DFT results

Q: What does MACE-MPA-0 (machine-learned potential) give for hexagonal MgHf₂C in P6₃/mmc, no. 194 (remark: without LO-TO splitting)?
A: The ω_max(Γ) is 432 1/cm.

Task: estimate the MACE-MPA-0+D3(BJ) (machine-learned potential) result for rhombohedral ordered Hg₀.₂₅Zn₀.₇₅Te in R3m, no. 160 (remark: without LO-TO splitting).
Answer: ω_max(Γ) 187 1/cm

Q: What does HISS give for orthorhombic TaV₂Mn in Immm, no. 71 (remark: without LO-TO splitting)?
A: The ω_max(Γ) is 356 1/cm.

Q: What does GGA-PBEsol give for trigonal CuAu₂BiIn in P3m1, no. 156 (remark: without LO-TO splitting)?
A: The ω_max(Γ) is 157 1/cm.

Task: estimate the HSEsol result for tetragonal Rh₂FeAl in P4/mmm, no. 123 (remark: without LO-TO splitting).
Answer: ω_max(Γ) 323 1/cm

Task: estimate the GGA-PBEsol result for Rb3Al2GaBi3H3 in R3 (+2% uniaxial strain along [1-100]) (remark: without LO-TO splitting).
Answer: ω_max(Γ) 1552 1/cm

Q: What does GGA-PBEsol give for trigonal LaTiTaO₆ in P-31c, no. 163 (remark: without LO-TO splitting)?
A: The ω_max(Γ) is 742 1/cm.

Q: What does SevenNet-0 (machine-learned potential) give for Mg2CoSn in P63/mmc (-1% uniaxial strain along [11-20]) (remark: without LO-TO splitting)?
A: The ω_max(Γ) is 287 1/cm.

Q: What does HSE give for cubic ordered TaGe₀.₂₅Sn₀.₇₅ in P-43m, no. 215 (remark: without LO-TO splitting)?
A: The ω_max(Γ) is 242 1/cm.

Task: estimate the HSE result for alpha-silver gallate in R-3m, no. 166 (uniaxially strained by +1% along [11-20]) (remark: without LO-TO splitting).
Answer: ω_max(Γ) 673 1/cm
In the lab, unstrained AgGaO2 (3-layer polytype, R-3m) shows a highest zone-centre phonon of 674 cm⁻¹ (powder, Raman).

Q: What does r²SCAN give for trigonal CaV₂PdO₈ in P-3, no. 147 (using the BaV₂PdO₈ cell parameters) (remark: without LO-TO splitting)?
A: The ω_max(Γ) is 936 1/cm.

Q: What does SevenNet-0 (machine-learned potential) give for triclinic Tl₂SiSe₃ in P-1, no. 2 (remark: without LO-TO splitting)?
A: The ω_max(Γ) is 396 1/cm.

Q: What does GGA-PBEsol give for MgCaNi2P2 in P-3m1 (remark: without LO-TO splitting)?
A: The ω_max(Γ) is 346 1/cm.

Q: What does PET-OMat-S (machine-learned potential) give for B19 WIr in Pmma (+0.75% biaxial strain in the (100) plane) (remark: without LO-TO splitting)?
A: The ω_max(Γ) is 174 1/cm.

Task: estimate the GGA-PBEsol result for rhombohedral ordered Mg₀.₂Hg₀.₈Te in R3m, no. 160 (remark: without LO-TO splitting).
Answer: ω_max(Γ) 251 1/cm

Task: estimate the r²SCAN result for trigonal CaLaPd₂As₂ in P-3m1, no. 164 (remark: without LO-TO splitting).
Answer: ω_max(Γ) 222 1/cm